formula & symmetry & system & experiment & method & remark & result \\
\hline
La2RuAlO6 & P4/mmm & at 7.5 GPa & - & GGA-PBE & doubtful & maximum local spin moment 0.000 Bohr magnetons \\
Sr2TiRuO6 & P4/mmm & at 4 GPa & - & HSE & doubtful & maximum local spin moment 1.121 Bohr magnetons \\
Cu2CoSiS4 & I-42m & - & - & r²SCAN & not the ground state & maximum local spin moment 2.346 Bohr magnetons \\
Ba3TaTi2O9 & #123 & uniaxially strained by +2% along [110] & - & GGA-PBE & doubtful & maximum local spin moment 0.236 Bohr magnetons \\
GdN & Fm-3m & -1% biaxial strain in the (110) plane & GdN (Fm-3m): ordered moment 7 μB (film, 79.4 nm, for Gd, SQUID saturation magnetisation) & GGA-PBE & - & maximum local spin moment 6.804 Bohr magnetons; energy difference ΔE with respect to the unstrained lattice 3.347 meV per atom; mean biaxial stress (tension positive) -3.309 GPa \\
Fe2Co4InAl & R-3m & +2.4% biaxial strain in the (0001) plane & - & GGA-PBEsol & - & maximum local spin moment 2.764 Bohr magnetons; energy difference ΔE with respect to the unstrained lattice 15.57 meV per atom; mean biaxial stress (tension positive) 8.659 GPa \\
FeCo2B & #62 & - & - & GGA-PBE & - & maximum local spin moment 2.400 Bohr magnetons \\
ScBi2FeO6 & #146 & (0001) biaxial strain, ε∥ = +2.25%, ε⊥ = 0 & - & GGA-PBEsol & not the ground state & maximum local spin moment 3.690 Bohr magnetons; mean biaxial stress (tension positive) 6.530 GPa \\
BaGd2Te4 & #62 & - & - & PBE+U & - & maximum local spin moment 6.890 Bohr magnetons \\
MgCoO2 & #156 & - & - & GGA-PBE & not the ground state & maximum local spin moment 2.461 Bohr magnetons \\
CaMnO3 & Pm-3m & at 7.5 GPa & CaMnO3 (Pnma) at ambient pressure: ordered moment 2.6 μB (for Mn) & LDA+U & - & maximum local spin moment 2.834 Bohr magnetons \\
LuMnSi & #62 & - & ordered moment 2.18 μB (for Mn, 2 K, neutron diffraction) & GGA-PBE & - & maximum local spin moment 2.790 Bohr magnetons \\